DFT results

According to r2SCAN, Ga₂AlBP₃Sb in P3m1 has a density of states within about 0.2 eV of the Fermi level of 0.131 states/eV per atom. According to PBEsol, Cs₂RuI₆ in Fm-3m has a density of states within about 0.2 eV of the Fermi level of 0.792 states/eV per atom, a spin polarisation near the Fermi level of -82.12 % and a largest spin moment on one atom of 1.246 μB. At the r2SCAN level, Ca₂Sn₄BiSb₃ in Pm (P = 2 GPa) (remark: doubtful) shows a density of states within about 0.2 eV of the Fermi level of 0.339 states/eV per atom. At the PBEsol level, V5AlC2 in Immm shows a density of states within about 0.2 eV of the Fermi level of 0.559 states/eV per atom, a shear modulus (Hill average) of 106.6 GPa, a Young's modulus (Hill average) of 276.2 GPa, a Poisson's ratio (Hill average) of 0.296, a longitudinal speed of sound in a polycrystal of 8.069 km/s and a transverse speed of sound in a polycrystal of 4.345 km/s. At the LDA level, RuO₂ in P4₂/mnm (+2.25% [100]/[001] shear strain) shows a density of states within about 0.2 eV of the Fermi level of 0.570 states/eV per atom, an energy relative to the unstrained cell of 1.878 meV/atom and a shear stress of 2.639 GPa. According to HISS, Mo₄AuGeC₂ in P-6m2 has a density of states within about 0.2 eV of the Fermi level of 0.377 states/eV per atom. According to PBEsol, TaMoCo₃Ni₃ in Amm2 has a density of states within about 0.2 eV of the Fermi level of 0.639 states/eV per atom, a shear modulus (Hill average) of 121.8 GPa, a Young's modulus (Hill average) of 317.6 GPa, a Poisson's ratio (Hill average) of 0.304, a longitudinal speed of sound in a polycrystal of 6.155 km/s and a transverse speed of sound in a polycrystal of 3.266 km/s. At the HSE06 level, Mn₃Ge in P6₃/mmc shows a density of states within about 0.2 eV of the Fermi level of 0.375 states/eV per atom, a spin polarisation near the Fermi level of -5.97 % and a largest spin moment on one atom of 3.388 μB. When Mn3Ge (P63/mmc) is measured, the ordered moment is 2.2 μB (hexagonal, breathing kagome, for Mn, 10 K, polarized neutron diffraction).